crystal; space group; observed; functional; remark; volume [Å3/atom]
FeRhS4; P21/c, No. 14; -; PBEsol; -; 13.7
Na2AgAsS4; I-4, No. 82; -; PBEsol; -; 22.7
LaLu3W6O24; P1, No. 1; -; r2SCAN; -; 13.6
RhPt2Cu5; I4/mmm, No. 139; -; r2SCAN+rVV10; -; 12.7
AuSnBi2; Pmmn; -; r2SCAN; -; 29.2
FeRuP2; C2, No. 5; -; HSE06; -; 12.4
NbMoO4; I-4m2, No. 119; -; PET-OMAD-S (machine-learned potential); -; 11.2
Pd3AuCu; C2/c, No. 15; -; r2SCAN; -; 14.9
Hf8Au2SiGeC4; Imm2; -; PBEsol; -; 15.7
BaSr2PbO5; P-42m, No. 111; -; MS1; -; 19.8
CdS; P42/mnm, No. 136; CdS (F-43m): volume = 24.81 Å³/atom (diffraction); LDA; -; 25.7
BaHfSe3; Cmcm, No. 63; -; PBEsol; -; 28.6
ZrSSe; Pmn21, No. 31; -; HSE06+D3; -; 25.0
CaBiO2Cl; P21/m, No. 11; -; HSE06; -; 20.0
La4Sn3PbO4; I4mm; -; PBEsol; -; 22.9
TaTiV3Cu; R3m, No. 160; -; HSE06; -; 14.3
Ca2LaBiO6; R-3; -; MACE-MPA-0 (machine-learned potential); -; 15.8
LaHfAu2Ga2; P-6m2, No. 187; -; PBEsol; -; 20.3
Cu4Zn2Ge2SeS3Te4; Cm; -; PET-OMat-S (machine-learned potential); -; 23.8
Fe6Ga4Si5Ge3; Amm2, No. 38; -; r2SCAN; -; 12.7
Ti3MoC2N2; C2, No. 5; -; PBEsol; -; 9.7
Au4Cu2ZrPbTe8; Amm2, No. 38; -; SevenNet-0 (machine-learned potential); -; 31.7
WRu4Al3; I4/mmm, No. 139; -; r2SCAN; -; 13.7
W5Mo; C2/m, No. 12; -; PET-OMAD-S (machine-learned potential); -; 15.6
La3RhO7; Cmcm, No. 63; -; MACE-MPA-0 (machine-learned potential); -; 14.5
Rb3Mn2Br7; I4/mmm; -; r2SCAN+rVV10; not the ground state; 32.0
Sc3Sn3Si2; P-62m; -; PET-OMAD-S (machine-learned potential); -; 20.5
ZnCd4S5; I-4, No. 82; -; PET-MAD-S 1.6 (machine-learned potential); -; 24.1
MgNi2In4; R-3m; -; PBEsol; -; 20.3
CaMg5Pt6; Cmmm, No. 65; -; PBEsol; -; 16.1
RbAg3Se2; P-3m1; RbAg3Se2 (C2/m): volume = 24.75 Å³/atom (diffraction); r2SCAN; -; 31.4
Co3CSn; R-3m, No. 166; -; PET-OMat-S (machine-learned potential); -; 11.3